First-principles data

## Bi3Co2La9Ni [P-3m1, trigonal], +1.2% uniaxial deformation along [1-100]
DFT (PBEsol) results
energy relative to the unstrained cell: 0.724 meV/atom
uniaxial stress, positive in tension: 0.615 GPa

## NpBr3 (neptunium tribromide) [P63/m, hexagonal], +2.4% equibiaxial strain in (0001)
HSE03 results
volume: 31 Å³/atom
measured: unstrained NpBr3 (P63/m): volume 29.73 Å³/atom (diffraction)

## Mg3Si2Y3Zn [P-62m, hexagonal]
hybrid DFT (HSE06) results
density of states within about 0.2 eV of the Fermi level: 0.387 states/eV per atom

## Se4SrY2 [P2/m, monoclinic]
DFT (PBEsol) results
remark: without LO-TO splitting
top optical phonon: 218 cm-1